Calculated properties

Q: What does r2SCAN+U give for TiRhAlO5 (P2/c) (spin-unpolarized)?
A: The formation energy is -2.52 eV/atom.

Task: estimate the r²SCAN result for Be3P2 (P42/nmc).
Answer: formation energy -0.33 eV/atom

Task: estimate the r²SCAN result for MoCu2O3 (P1).
Answer: formation energy -1.34 eV/atom

Q: What does r2SCAN+rVV10 give for Pt2SeO5 (P3m1)?
A: The formation energy is -0.45 eV/atom.

Q: What does r²SCAN give for Zr2AlNi2N5 (C2/m)?
A: The formation energy is -1.02 eV/atom.

Q: What does r²SCAN give for Sr3RuCu2 (P63/mcm)?
A: The formation energy is 0.06 eV/atom.

Q: What does r2SCAN+rVV10 give for NbSeF2 (R32)?
A: The formation energy is -2.35 eV/atom.

Q: What does r2SCAN+U give for IrFe2MnO6 (R32)?
A: The formation energy is -1.49 eV/atom.

Q: What does r²SCAN give for Sn3Mn5Zr2 (P3m1)?
A: The formation energy is -0.16 eV/atom.

Q: What does r²SCAN give for ordered CaSn0.5Si0.5Te3 (Pnma)?
A: The formation energy is -0.72 eV/atom.

Task: estimate the r²SCAN result for YMnC2 (Cmcm).
Answer: formation energy -0.35 eV/atom

Q: What does r²SCAN give for CuFeC (Pm)?
A: The formation energy is 0.09 eV/atom.

Task: estimate the r²SCAN result for tetragonal SiS2 (spin-unpolarized).
Answer: formation energy -0.74 eV/atom
When SiS2 (Ibam) is measured, the formation enthalpy is -250 kJ/mol (298 K, thermochemical tables).

Q: What does r²SCAN give for W3Ca2Si4 (P21/c)?
A: The formation energy is -0.31 eV/atom.

Task: estimate the HSE06+D3 result for Ti2OSe2 (I4/mmm).
Answer: formation energy -1.85 eV/atom

Task: estimate the r²SCAN result for In2GeO2 (P2/m).
Answer: formation energy -1.23 eV/atom

Q: What does r²SCAN give for Al4VTi (I41md)?
A: The formation energy is -0.35 eV/atom.

Q: What does r2SCAN+rVV10 give for GeS4 (P21/c) (spin-unpolarized)?
A: The formation energy is -0.23 eV/atom.

Task: estimate the r2SCAN+U result for Mn2In2O7 (Fd-3m).
Answer: formation energy -1.91 eV/atom

Task: estimate the r²SCAN result for ZrRu2O5 (Pmn21).
Answer: formation energy -1.98 eV/atom

Task: estimate the r2SCAN+U result for MoGaFeO6 (P-6m2).
Answer: formation energy -1.82 eV/atom

Q: What does r²SCAN give for Ca3Ag4Si3 (Cmcm)?
A: The formation energy is -0.31 eV/atom.

Task: estimate the r²SCAN result for Al2S3 (Pnma).
Answer: formation energy -1.25 eV/atom
Experimentally, Al2S3 (P61) has a formation enthalpy of -1.5 eV/atom (298 K, combustion microbomb calorimetry).

Q: What does HSE give for TiKS2 (R-3m)?
A: The formation energy is -1.56 eV/atom.

Task: estimate the r²SCAN result for Zr3ScN5 (Cmcm).
Answer: formation energy -1.86 eV/atom

Q: What does r²SCAN give for InCr2C (P63/mmc)?
A: The formation energy is -0.01 eV/atom.

Task: estimate the r²SCAN result for Sr6Ge (P-3m1).
Answer: formation energy -0.14 eV/atom

Task: estimate the r2SCAN+U result for NbGaCoO6 (P2/c).
Answer: formation energy -2.05 eV/atom

Q: What does r2SCAN+rVV10 give for GeTeSe (I41/a)?
A: The formation energy is -0.10 eV/atom.

Task: estimate the r2SCAN+rVV10 result for RuIrTeO6 (P21/c).
Answer: formation energy -1.00 eV/atom

Q: What does r²SCAN give for ScMg3N3 (Pmma)?
A: The formation energy is -1.14 eV/atom.

Task: estimate the r²SCAN result for NbGe (P213).
Answer: formation energy -0.39 eV/atom